First-principles data

Calculations on the hafnium tantalum carbide HfTa2C3 in Immm, no. 71 with HSE06 hybrid DFT yield an average DOS within approximately ±0.2 eV of the Fermi level of 0.232 states/eV per atom, an isotropic shear modulus μ (Hill approximation) of 237.4 GPa, a VRH Young's modulus of 570.1 GPa, a polycrystalline Poisson's ratio ν (Hill average) of 0.201, an isotropic aggregate VP of 6.739 km s⁻¹ and a transverse sound velocity vt of the polycrystalline aggregate of 4.122 km s⁻¹.
Calculations on Zr2SSeTe2 in P3m1 with r2SCAN+rVV10 yield an average DOS within approximately ±0.2 eV of the Fermi level of 0.117 states/eV per atom.
With r2SCAN+D3(BJ), we obtain for YTiCu in P4/nmm (on the lattice of YScCu) an average DOS within approximately ±0.2 eV of the Fermi level of 0.756 states/eV per atom, a spin polarization near EF of 30.68 % and a largest on-site spin moment of 0.381 Bohr magnetons.
With r2SCAN meta-GGA, we obtain for YZrGe in P4/nmm an average DOS within approximately ±0.2 eV of the Fermi level of 0.702 states/eV per atom, a Drude ħω_p (rms average over x, y and z) of 2.903 eV, an ωp (basal plane) of 3.306 eV, a c-axis unscreened plasma energy of 1.850 eV, a direction-averaged resistivity scaling figure of merit (ρ0λ) of 21.00 10⁻¹⁶ Ω m² and a resistivity–mean free path product in the basal plane of 16.66 10⁻¹⁶ Ω m².
With r2SCAN+rVV10, we obtain for PdCuIn4 intermetallic in I422, no. 97 (remark: doubtful) an average DOS within approximately ±0.2 eV of the Fermi level of 0.371 states/eV per atom.
With vdW-DF, we obtain for PbWF6 in R-3 an average DOS within approximately ±0.2 eV of the Fermi level of 1.854 states/eV per atom, an isotropic shear modulus μ (Hill approximation) of 6.82 GPa, a VRH Young's modulus of 18.96 GPa, an elastic modulus C11 of 39.13 GPa, an elastic modulus C12 of 23.26 GPa and an elastic modulus C13 of 23.54 GPa.
With HSE06 hybrid DFT, we obtain for SrCaAu2Zn in Imm2 an average DOS within approximately ±0.2 eV of the Fermi level of 0.372 states/eV per atom.
With DFT (PBEsol), we obtain for D019 Fe3Sn (strained +1.8% in shear between [11-20] and [0001]) an average DOS within approximately ±0.2 eV of the Fermi level of 0.646 states/eV per atom, a spin polarization near EF of -8.43 %, a largest on-site spin moment of 2.241 Bohr magnetons, a strain energy of 0.877 meV/atom and a shear stress σs of 1.179 GPa. In experiments on unstrained Fe3Sn (P63/mmc), the ordered moment is 2.2 μB (for Fe, saturation magnetisation).
With DFT (PBEsol), we obtain for HfNiBi intermetallic in F-43m, no. 216 (-1.5% biaxial strain parallel to (110)) an average DOS within approximately ±0.2 eV of the Fermi level of 0.574 states/eV per atom, a mean Fermi speed of 4.854 10⁵ m/s, a strain energy of 4.694 meV/atom and an avg. in-plane stress (+ = tension) of -2.600 GPa.
With r2SCAN+SOC, we obtain for the mercury rhodium fluoride HgRhF6 in R-3, no. 148 an average DOS within approximately ±0.2 eV of the Fermi level of 0.588 states/eV per atom, a largest on-site spin moment of 0.632 Bohr magnetons and a maximum on-site orbital magnetic moment (absolute value) of 0.335 Bohr magnetons.
Calculations on MgPt5 intermetallic in Cmmm, no. 65 (uniaxial strain ∥ [100]: +1.5%) with r2SCAN+SOC yield an average DOS within approximately ±0.2 eV of the Fermi level of 0.753 states/eV per atom.
With DFT (PBEsol), we obtain for ZrRuRhGa intermetallic in F-43m, no. 216 (strained +1.12% in shear between [110] and [001]) an average DOS within approximately ±0.2 eV of the Fermi level of 0.099 states/eV per atom, a strain energy of 0.564 meV/atom and a shear stress σs of 1.067 GPa.
Calculations on IrCuZnAl intermetallic in I-4m2, no. 119 with r2SCAN+SOC yield an average DOS within approximately ±0.2 eV of the Fermi level of 0.303 states/eV per atom and a mean Fermi speed of 7.282 10⁵ m/s.
With MS-B86bl, we obtain for the titanium platinum selenide TiPt2Se6 in P-3m1, no. 164 (at p = 2 GPa) an average DOS within approximately ±0.2 eV of the Fermi level of 0.220 states/eV per atom.
Calculations on BaZrPt in P4/nmm with BLYP yield an average DOS within approximately ±0.2 eV of the Fermi level of 1.050 states/eV per atom.
Calculations on AuAg in P-6m2 with rev-vdW-DF2 yield an average DOS within approximately ±0.2 eV of the Fermi level of 0.244 states/eV per atom and a mean Fermi speed of 11.96 10⁵ m/s.
Calculations on CoIr5 intermetallic in P4/mmm, no. 123 with PBEsol+SOC yield an average DOS within approximately ±0.2 eV of the Fermi level of 1.058 states/eV per atom, a largest on-site spin moment of 1.322 Bohr magnetons and a maximum on-site orbital magnetic moment (absolute value) of 0.069 Bohr magnetons.
Calculations on MgRh2CuB in P4/mmm with SCAN (remark: doubtful) yield an average DOS within approximately ±0.2 eV of the Fermi level of 0.105 states/eV per atom.
Calculations on CuAsS in Pmn2_1, no. 31 (constrained to the NiAsS lattice) with HSE03+SOC yield an average DOS within approximately ±0.2 eV of the Fermi level of 0.298 states/eV per atom.
Calculations on Zn3IrAu2 intermetallic in P4/mmm, no. 123 with r2SCAN meta-GGA yield an average DOS within approximately ±0.2 eV of the Fermi level of 0.223 states/eV per atom.
With OFR2, we obtain for Hf4AsSnN2 in P-6m2, no. 187 an average DOS within approximately ±0.2 eV of the Fermi level of 0.287 states/eV per atom.
With HSE06 hybrid DFT, we obtain for Ir2In2B in Immm (at 1.5 GPa) an average DOS within approximately ±0.2 eV of the Fermi level of 0.264 states/eV per atom.
Calculations on MgTaCo2 intermetallic in P4/mmm, no. 123 (+0.8% biaxial strain parallel to (001)) with MS-B86bl yield an average DOS within approximately ±0.2 eV of the Fermi level of 0.522 states/eV per atom, a mean Fermi speed of 3.721 10⁵ m/s, a spin polarization near EF of 34.93 % and a largest on-site spin moment of 0.949 Bohr magnetons.
With rSCAN, we obtain for the platinum selenide PtSe in R3m, no. 160 (remark: doubtful) an average DOS within approximately ±0.2 eV of the Fermi level of 0.442 states/eV per atom.